PET-OMat-S (machine-learned potential) run on D022-TiGa₃ finished: volume = 15.9 Å³ per atom [observed: volume 15.75 Å³/atom (diffraction)]
PBEsol run on HfO2 (Pca21), Cu substituting for Hf, 1 in 8 finished: net spin moment of the cell = 1 μB, largest spin moment on one atom = 0.298 μB
PBEsol run on Th2SiGe (Pmc21) finished: lowest optical phonon at the zone centre (negative if imaginary) = 69.71 cm⁻¹
r2SCAN+D3(BJ) run on Hf₂SSe₂Te (Pm), sheet, 2 layers thick finished: cleavage energy = 0.33 J/m²
LDA run on Cs2Pb2Br3Cl3 (Fmmm) finished: calculated band gap = 1.40 eV [observed: CsPbBr1.5Cl1.5 (alloy, Pnma): band gap 2.6 eV (diffuse reflectance)]
PBE+D3 run on AgP₂ (P2₁/c), neutral vacancy on the P sublattice (5-fold site), 24-atom supercell, P-rich conditions (remark: doubtful: it includes the strain energy of another functional's geometry) finished: formation energy = 1.92 eV
LDA run on (112̄0)-oriented ordered InP₀.₅Sb₀.₅ surface (P3m1), 8.9 Å thick film finished: ionization potential = 5.16 eV
PBE+D3(BJ) run on 3R-MoSe₂, sheet, 4 layers thick finished: hole mass (harmonic mean over directions) = 0.891 m_e